First-principles data

At the r2SCAN level, NaBaSF (P4/nmm) shows a static dielectric constant ε0 of 10.8.
Measurements on ZnSnP2 (I-42d) at ambient pressure find a thermal conductivity of 4.2 W/(m K) (polycrystal, 300 K, flash thermal diffusivity). At the PBEsol level, ZnSnP2 (zinc tin diphosphide) (P-4m2) (at 2 GPa) shows a lowest zone-center optical phonon frequency (negative if imaginary) of 74.98 1/cm, a directionally averaged lattice thermal conductivity κL at 300 K of 51.15 W/m-K, a basal-plane (⊥ c) lattice thermal conductivity at T = 300 K of 53.48 W/m-K, a c-axis lattice thermal conductivity at 300 K of 46.49 W/m-K and an average lattice thermal conductivity of the isotopically pure crystal at 300 K of 61.50 W/m-K.